{"compound": "L12 Ni3Ge", "system": "constrained to the Ni3Si lattice", "method": "r2SCAN meta-GGA", "magnetic moment [μB per atom]": 0.02}
{"compound": "CdZnF4", "system": "sheet, +2.4% uniaxial strain along a shortest lattice vector", "method": "HSE06@PBE", "calculated band gap [eV]": 6.28}
{"compound": "sapphire (Al2O3)", "system": "5 GPa", "method": "DFT-LDA", "volume [Å³ per atom]": 8.1, "measured": "Al2O3 (R-3c) at ambient pressure: volume = 8.50 Å³/atom (diffraction)"}
{"compound": "γ-MoC", "system": "12 GPa", "method": "GGA-PBE", "change in volume [%]": -3.183}
{"compound": "rhombohedral chromium rhenium silicide Cr3ReSi4", "space_group": "R3", "method": "LAK", "remark": "doubtful", "magnetic moment [μB per atom]": 0.67}
{"compound": "hexagonal magnesium cobalt phosphide MgCo6P4", "space_group": "P-6m2", "method": "r2SCAN meta-GGA", "lattice constant a [Å]": 6.501, "lattice constant c [Å]": 3.337, "density [g/cm³]": 6.824, "mean distance to the nearest neighbour [Å]": 2.252, "measured": "a = 6.609, c = 3.38 Å (diffraction)"}
{"compound": "ZrWC2", "space_group": "P-6m2", "system": "+2% biaxial strain in the (0001) plane, other dimensions held", "method": "GGA-PBEsol", "density of states within about 0.2 eV of the Fermi level [states/eV per atom]": 0.657, "mean Fermi velocity [10⁵ m/s]": 2.951, "energy relative to the unstrained cell [meV/atom]": 17.86, "mean in-plane stress, positive in tension [GPa]": 11.86}
{"compound": "monoclinic ordered MoSSe0.25Te0.75", "space_group": "Pm", "method": "PBE+D3(BJ)", "hole mass (harmonic mean over directions) [m_e]": 1.276}
{"compound": "MoFeNi2P2", "space_group": "Amm2", "system": "-1% biaxial strain in the (001) plane", "method": "GGA-PBEsol", "volume [Å³ per atom]": 11.3}
{"compound": "triclinic ordered Sn0.25Ge0.25Si0.5O2", "space_group": "P1", "method": "GGA-PBE", "electron effective mass [electron masses]": 0.63}
{"compound": "orthorhombic scandium niobium silicide ScNbSi2", "space_group": "Pmn21", "system": "+1.2% equibiaxial strain in (010)", "method": "PET-MAD-S 1.6 (machine-learned potential)", "remark": "without LO-TO splitting", "highest zone-center phonon [cm⁻¹]": 410}
{"compound": "cubic SrF2", "space_group": "Fm-3m", "system": "-1% equibiaxial strain in (110)", "method": "PET-OMat-S (machine-learned potential)", "energy relative to the unstrained cell [meV/atom]": 1.194, "mean in-plane stress, positive in tension [GPa]": -1.157}